AsNbO<sub>4</sub> (P-1) was studied in r2SCAN+D3(BJ)-ATM, where its cell volume per atom equals 13.5 Å³ per atom.
Zn6As3P (R-3m) was studied in LDA, where its cell volume per atom equals 19.0 Å³ per atom.
Within GGA-PBEsol, S<sub>2</sub>SeSn<sub>4</sub>Te (C2/m) (+1% (100) biaxial strain) is found to have a cell volume per atom of 26.1 Å³ per atom.
Within rigid-ion Morse (force field), titanium orthosilicate (P2) (uniaxially strained by +0.75% along [010]) is found to have a cell volume per atom of 15.7 Å³ per atom.
Within PET-MAD-S 1.6 (machine-learned potential), AlAs<sub>4</sub>In<sub>5</sub>P<sub>2</sub> (Pm) (-0.8% (001) biaxial strain) is found to have a cell volume per atom of 26.2 Å³ per atom.
Within PET-MAD-S 1.6+D3(BJ) (machine-learned potential), BiSbSeTe2 (R3m) (-1.2% uniaxial strain along [0001]) is found to have a cell volume per atom of 31.5 Å³ per atom.
Within r²SCAN, TiNb2TaC4 (P2/m) (+3.6% uniaxial strain along [010]) is found to have a cell volume per atom of 11.2 Å³ per atom.
Within LDA, HfN<sub>3</sub>TiZr (P3m1) (-0.8% (0001) biaxial strain) is found to have a cell volume per atom of 10.6 Å³ per atom.
beta-tridymite SiO2 (P63/mmc) (at 6 GPa) was studied in non-SCC DFTB (tight binding), where its cell volume per atom equals 15.7 Å³ per atom. In experiments on SiO2 (P63/mmc) at ambient pressure, the volume is 15.23 Å³/atom (diffraction).
Hf2Ta3WC6 (Cm) was studied in MACE-MPA-0 (machine-learned potential), where its cell volume per atom equals 11.4 Å³ per atom.
Within r2SCAN+D3(BJ), Mo<sub>2</sub>NbS<sub>8</sub>W (Pmm2) (-2% (010) biaxial strain) is found to have a cell volume per atom of 17.6 Å³ per atom.
Within GGA-PBE, Ba<sub>2</sub>O<sub>6</sub>TeZn (Fm-3m) (+2% (001) biaxial strain) is found to have a cell volume per atom of 14.8 Å³ per atom.
Within GGA-PBE, Mo<sub>6</sub>NbW (Pmmm) (uniaxially strained by +2.4% along [100]) is found to have a cell volume per atom of 16.3 Å³ per atom.
Sn2GeSeTe2 (P3m1) was studied in PET-MAD-S 1.6 (machine-learned potential), where its cell volume per atom equals 29.9 Å³ per atom.
Sc2O2Te (I4/mmm) was studied in GGA-PBEsol, where its cell volume per atom equals 15.8 Å³ per atom.
Al<sub>4</sub>In<sub>2</sub>N<sub>3</sub>Sb<sub>3</sub> (P3m1) was studied in rVV10, where its cell volume per atom equals 19.8 Å³ per atom.
Within PET-OMat-S (machine-learned potential), C<sub>3</sub>Ge<sub>5</sub> (P3m1) is found to have a cell volume per atom of 14.7 Å³ per atom.
Within Stillinger-Weber (force field), mercury(II) sulfide (P6<sub>3</sub>mc) (initialized in form 1 of P63mc) is found to have a cell volume per atom of 25.1 Å³ per atom. Experiment gives HgS (F-43m) a volume of 25.05 Å³/atom (diffraction).
Within AM05, MoN<sub>2</sub>W (P-3m1) (under 16 GPa) is found to have a cell volume per atom of 9.5 Å³ per atom.
Within GGA-PBEsol, AuPt (Fd-3m) is found to have a cell volume per atom of 16.0 Å³ per atom.
SbSc<sub>3</sub>Se<sub>3</sub>Te<sub>3</sub> (Cm) was studied in GGA-PBEsol, where its cell volume per atom equals 26.9 Å³ per atom.
Within MACE-MPA-0 (machine-learned potential), Ge5Si3 (P3m1) (at 0.5 GPa) is found to have a cell volume per atom of 22.1 Å³ per atom.
Within MACE-MPA-0 (machine-learned potential), wurtzite CuCl (P63mc) is found to have a cell volume per atom of 20.1 Å³ per atom. When it is measured, the volume is 21.25 Å³/atom (diffraction).
Within GGA-PBEsol, AlCdS<sub>4</sub>Sb (I-4) is found to have a cell volume per atom of 24.6 Å³ per atom.